Calculations on scandium oxide (Sc2O3) in P6_3/mmc with r2SCAN yield an elastic constant C33 of 254.3 GPa, an elastic constant C44 of 82.92 GPa, a Poisson's ratio (Hill average) of 0.317, a longitudinal speed of sound in a polycrystal of 8.584 km/s, a transverse speed of sound in a polycrystal of 4.440 km/s and an elastic Debye temperature of 640.0 K. As measured, Sc2O3 (Ia-3) has a Poisson's ratio of 0.288 (polycrystal, 99.8% dense, ultrasonic pulse-echo), a longitudinal speed of sound of 8.8 km/s (at room temperature, by ultrasonic pulse-echo, on a polycrystal) and a transverse speed of sound of 4.8 km/s (at room temperature, by ultrasonic pulse-echo, on a polycrystal).

With PBEsol, we obtain for W3Si2 in P4/mbm (at the lattice parameters of Nb3Si2) an elastic constant C33 of 194.7 GPa, an elastic constant C44 of 110.1 GPa, a Poisson's ratio (Hill average) of 0.343, a longitudinal speed of sound in a polycrystal of 4.372 km/s, a transverse speed of sound in a polycrystal of 2.137 km/s and an elastic Debye temperature of 285.9 K.

With r²SCAN+rVV10, we obtain for TlPb2F5 in I4/mmm (on the lattice of CsPb2F5) an elastic constant C33 of 29.14 GPa, an elastic constant C44 of 9.17 GPa and a Poisson's ratio (Hill average) of 0.271.

Calculations on KTlBiH in P3m1 with LDA yield an elastic constant C33 of 18.13 GPa, an elastic constant C44 of 13.13 GPa, a Poisson's ratio (Hill average) of 0.256, a longitudinal speed of sound in a polycrystal of 2.371 km/s, a transverse speed of sound in a polycrystal of 1.358 km/s and an elastic Debye temperature of 149.4 K.

With PBEsol, we obtain for Sc4PSe3 in I4/mmm an elastic constant C33 of 189.5 GPa, an elastic constant C44 of 35.23 GPa, a Poisson's ratio (Hill average) of 0.261, a longitudinal speed of sound in a polycrystal of 5.806 km/s, a transverse speed of sound in a polycrystal of 3.303 km/s and an elastic Debye temperature of 407.7 K.